Computed values

Q: What does PBEsol give for CsBi2F7 (Cmmm)?
A: The magnetization M is 0.00 Bohr magnetons per atom.

Q: What does r2SCAN give for CsNa2 (Imma)?
A: The electron-phonon resistivity at 300 K is 38.4 micro-ohm cm.

Q: What does r²SCAN+U+rVV10 give for MnBr3 (R3)?
A: The average volume per atom is 27.4 Å^3/atom.

Task: estimate the HSE06 result for Tc2O7 (Pbca).
Answer: calculated Eg^dir 3.99 eV

Task: estimate the HSE06 result for NbO2 (P21/c).
Answer: calculated energy band gap 1.16 eV
When NbO2 (I41/a) is measured, the band gap is 0.88 eV.

Q: What does HSE06 give for zinc-blende BeTe?
A: The magnetization M is 0.00 Bohr magnetons per atom.

Task: estimate the r2SCAN result for Cu2ZnSnS4 (Pmn21).
Answer: average volume per atom 19.8 Å^3/atom
When Cu2ZnSnS4 (I-4) is measured, the volume is 20.02 Å³/atom (293 K, diffraction).

Task: estimate the r²SCAN+rVV10 result for Zr5Sn2N3 (R-3m).
Answer: average volume per atom 16.0 Å^3/atom